DFT results

formula & symmetry & functional & result & experiment \\
\hline
wurtzite InSb & No. 186 & PET-OMAD-S (machine-learned potential) & cell volume per atom 34.6 Å³ per atom & InSb (F-43m): volume = 34.12 Å³/atom (diffraction) \\
B2 RuAl & No. 221 & DFT-PBE & VRH Poisson's ratio 0.274; speed of sound (longitudinal, polycrystalline) 6.643 km s⁻¹; shear sound speed (polycrystalline) 3.706 km s⁻¹; Debye temperature Θ$_{D}$ from the average sound velocity 514.7 K & Poisson's ratio = 0.28 (polycrystal, experimental column of Table 8) \\